First-principles data

At the HSE12s level, a (010)-oriented RuBiSb surface [P2$_{1}$/c] (13.6 Å thin film) shows a calculated minimum direct energy gap of 0.320 eV.
According to GGA-PBEsol, AsTe$_{2}$ [C2/m] has a calculated minimum direct energy gap of 0.480 eV.
According to HSE06 hybrid DFT, the (001) surface of Li2SnF6 [P42/mnm] (13.8 Å film) has a calculated minimum direct energy gap of 7.780 eV.
According to HSE06 hybrid DFT, a 2D sheet of SrGe$_{2}$As$_{2}$ [R-3m] (3L) has a calculated minimum direct energy gap of 0.298 eV.
According to HSE12, the (110) surface of Rb3TaSe2Po2 [Fmm2] (8.5 Å film) has a calculated minimum direct energy gap of 2.644 eV.
According to HSE06 hybrid DFT, Bi3InSe6 [Cmc21] has a calculated minimum direct energy gap of 1.416 eV.
At the HSE06 hybrid DFT level, a (001)-oriented Ag$_{2}$GeS$_{3}$ surface [P2$_{1}$/c] (11.7 Å thin film) shows a calculated minimum direct energy gap of 2.821 eV. As measured, bulk Ag2GeS3 (Cmc21) has a smallest direct gap of 2.13 eV (powder, UV-vis diffuse reflectance).
According to vdW-DF2, a (110)-oriented aluminium niobate surface [I4$_{1}$md] (9.1 Å thin film) has a calculated minimum direct energy gap of 2.723 eV.
At the HSE06+D3 level, a 2D sheet of In$_{2}$Ga$_{6}$Se$_{7}$S [Cm] (1L nanosheet) shows a calculated minimum direct energy gap of 2.723 eV.
At the HSE06 hybrid DFT level, Rb$_{2}$Te$_{5}$ [C2/m] shows a calculated minimum direct energy gap of 1.337 eV.
At the HSE06 hybrid DFT level, BaAg2HfSe4 [I222] shows a calculated minimum direct energy gap of 2.028 eV.
According to GGA-PBEsol, a (100)-oriented hafnia surface [P4$_{2}$/nmc] (7.1 Å thin film) (remark: doubtful: the cells may differ in a second way, such as a distortion that only some of them made, so their differences needn't come from the stated change) has a calculated minimum direct energy gap of 3.828 eV. In the lab, bulk HfO2 (monoclinic, P21/c) shows a smallest direct gap of 5.61 eV (powder, 300 K, diffuse reflectance).
According to r2SCAN meta-GGA, a (001)-oriented In$_{2}$BiTe surface [Cmcm] (12.4 Å thin film) (remark: doubtful: the gap is so narrow that the bands may be crossed or inverted) has a calculated minimum direct energy gap of 0.212 eV.
At the HSE06 hybrid DFT level, LiCaAs [P4/nmm] shows a calculated minimum direct energy gap of 1.793 eV and a hole effective mass m$_{h}$* harmonically averaged over directions of 0.330 m_e.
At the sX-LDA level, RbNa5As2 [Immm] (remark: doubtful: the gap is so narrow that the bands may be crossed or inverted) shows a calculated minimum direct energy gap of 0.047 eV.
At the HSE06 hybrid DFT level, a (010)-oriented Sr$_{4}$SbBr$_{5}$ surface [C2/m] (9.2 Å thin film) shows a calculated minimum direct energy gap of 1.693 eV.
At the HISS level, a (010)-oriented Cd$_{5}$ZnO$_{6}$ surface [C2/m] (4.9 Å thin film) shows a calculated minimum direct energy gap of 0.804 eV.
According to HSE03, BeHgZn2S4 [R3m] has a calculated minimum direct energy gap of 1.846 eV.
According to HSE12, stannite-type Cu$_{2}$HgGeS$_{4}$ has a calculated minimum direct energy gap of 1.449 eV. In experiments on Cu2HgGeS4 (high-temperature orthorhombic, Pmn21), the band gap is 1.6 eV.
According to HSE06 hybrid DFT, a sheet of BiSbSeTe2 [R3m] (1 layer) has a calculated minimum direct energy gap of 1.339 eV.
At the HSE12s level, ScInSnF6 [P3] shows a calculated minimum direct energy gap of 4.308 eV.
According to HLE16, a (10-10)-oriented Al$_{3}$As$_{2}$Sb surface [P6$_{3}$mc] (7.1 Å thin film) has a calculated minimum direct energy gap of 1.610 eV.
At the HLE16 level, the (001) surface of FrAlPo2 [C2/c] (12.3 Å film) shows a calculated minimum direct energy gap of 2.336 eV.
According to HSE06 hybrid DFT, a (11-20)-oriented Cd$_{2}$Zn$_{2}$S$_{3}$Te surface [R3m] (8.1 Å thin film) has a calculated minimum direct energy gap of 2.454 eV.